We ran HSE06 hybrid DFT on ZnBe4S5 in C2, No. 5 and found that its net magnetic moment is 0.00 μB per atom.
When Ba4PtSe3 in Pm-3m is calculated with r2SCAN+rVV10, the density is 5.81 g/cm³, the energy above competing phases is 54 meV/atom and the cohesive energy is 4.85 eV/atom.
We ran r2SCAN+rVV10 on LiBa2CuTe4 in P-4m2, No. 115 and found that its volume is 30.1 Å³ per atom.
We ran r2SCAN, of the electrons alone, at long wavelengths on PbAl2O4 in Ama2, No. 40 and found that its refractive index is 1.883 and its birefringence is 0.014. Experiment gives PbAl2O4 (phase not stated) a refractive index of 1.91 (at 589 nm, middle principal value).
When Tl5Se2Cl in P4/ncc is calculated with r2SCAN+rVV10, the volume is 29.3 Å³ per atom.
We ran r2SCAN meta-GGA on RbOs2P2 in I4/mmm and found that its density is 8.19 g/cm³, its energy above competing phases is -17 meV/atom, its cohesive energy is 5.21 eV/atom and its states at Fermi level is 0.44 per eV per atom.
When KTi2CO2 in P-3m1, No. 164 is calculated with r2SCAN meta-GGA, the density is 4.29 g/cm³, the cohesive energy is 6.03 eV/atom and the states at Fermi level is 0.223 per eV per atom.
When Dion–Jacobson CsBa2Nb3O10 is calculated with r2SCAN, of the electrons alone, at long wavelengths, the refractive index is 2.099 and the birefringence is 0.170.
When chalcopyrite LiInTe2 is calculated with G0W0@r2SCAN (with r2SCAN's spin-orbit coupling added), the calculated excess of the least direct gap over the band gap by G0W0 with spin-orbit coupling is 0.00 eV.
When TaNiPt2 in I4/mmm, No. 139 is calculated with r2SCAN+rVV10, the volume is 14.3 Å³ per atom.
When Na4Sb(PO4)3 in R32, No. 155 is calculated with r2SCAN+rVV10 (remark: without LO-TO splitting), the highest zone-center phonon frequency is 1249 cm⁻¹.
When VO(OH)2 in Ima2, No. 46 is calculated with r2SCAN+rVV10, the formation energy is -1.87 eV per atom.
We ran r2SCAN meta-GGA on LaB2C6 in Cmmm and found that its density is 3.53 g/cm³, its energy above competing phases is 77 meV/atom, its cohesive energy is 7.10 eV/atom and its states at Fermi level is 0.25 per eV per atom.
We ran r2SCAN meta-GGA on Ba2Cu2Hg in R-3m, No. 166 and found that its volume is 31.2 Å³ per atom.
We ran r2SCAN meta-GGA on Ni5Be2H2 in I-4m2, No. 119 (remark: the magnetic order is undecided) and found that its largest atomic moment is 0.37 μB, its magnetisation is 0.00 T, its size of the spin polarisation at Fermi level is 0.0 % and its lead of parallel spins over the best other order is -1 meV per magnetic atom.
When Pd5TlP3 in Cmcm, No. 63 is calculated with r2SCAN meta-GGA, the density is 8.92 g/cm³, the energy above competing phases is 80 meV/atom, the cohesive energy is 4.01 eV/atom and the states at Fermi level is 0.40 per eV per atom.
We ran r2SCAN+rVV10 with independent particles and HSE06's gap on KInBr2 in R-3m and found that its electronic permittivity by independent particles is 3.80, its Abbe number is 14.9, its spread of the onset of absorption between polarisations is 0.54 eV, its limiting solar efficiency of a film 500 nm thick is 1.0 % and its absorption coefficient at 589 nm is 0.00 per μm.
When Nb2O3Br3 in C2, No. 5 is calculated with HSE06 hybrid DFT, the calculated band gap is 1.59 eV.
When Pb4B5P5O24 in R3 is calculated with r2SCAN meta-GGA, the density is 5.07 g/cm³, the energy above competing phases is 217 meV/atom and the cohesive energy is 5.45 eV/atom.
We ran r2SCAN+rVV10 on RbLaS2 in R-3m, No. 166 and found that its volume is 30.4 Å³ per atom. When RbLaS2 (R-3m) is measured, the volume is 30.54 Å³/atom (293 K, diffraction).
We ran r2SCAN meta-GGA on CsSn2I4Cl in I4/mcm, No. 140 and found that its hole mass in the heaviest direction is 5.72 mₑ, its density-of-states mass of the holes is 7.53 mₑ, its holes' distance to the next band at their edge is 0.31 eV, its holes' least distance to the next band, among the states near their edge is 0.00 eV, its ratio of the heavier carrier's mean mass to the lighter one's is 2.63 and its mean mass of the heavier carrier is 1.95 mₑ.
When CsPd2Si2 in I4/mmm, No. 139 is calculated with r2SCAN meta-GGA, the formation energy is -0.35 eV per atom.
When ErSc3O6 in Pcca, No. 54 is calculated with GGA-PBEsol, the electronic permittivity is 4.51, the lowest optical vibration at Γ is 84 cm⁻¹, the highest vibration at Γ, with the longitudinal shift is 683 cm⁻¹ and the mean frequency of the polar vibrations is 323 cm⁻¹.
We ran GGA-PBE on Ba2CuN2 in I4/mmm, No. 139 and found that its density is 5.58 g/cm³, its energy above competing phases is 87 meV/atom, its cohesive energy is 3.90 eV/atom and its states at Fermi level is 0.54 per eV per atom.